Simulation summary

formula, symmetry, system, theory, volume [Å³ per atom], experimental value
Ca4As2ClI, R-3m, -, DFT (PBEsol), 27.8, -
Pt7Al, Fm-3m, +1% uniaxial strain along [111], MACE-MPA-0 (machine-learned potential), 15.4, -
La4Zn4Al3In, Pm, -2.25% uniaxial strain along [100], HISS, 23.7, -
NiAu5Ag2, I4/mmm, -, r2SCAN+rVV10, 16.3, -
Al3GaSe6, Cm, -, HSE06 hybrid DFT, 28.0, -
Ag4InGaB2S8, C2, -, r2SCAN meta-GGA, 19.5, -
LiAg3, Pm-3m, -, HSE06 hybrid DFT, 17.0, -
In4Pb, P-3m1, -, DFT (PBEsol), 26.7, -
MgIr2Ga2, P4/mbm, at 1.5 GPa, OFR2, 14.8, -
Sc2ZrTaN4, P2/m, -, PET-OMat-S (machine-learned potential), 11.4, -
In3Ga3N3PAs2, P1, at 4.5 GPa, r2SCAN meta-GGA, 17.8, -
Mg2SiO4, P-3m1, -1.6% biaxial strain in the (0001) plane, rMS-RPBEl, 10.6, unstrained Mg2SiO4 (Pnma): volume 10.34 Å³/atom (diffraction)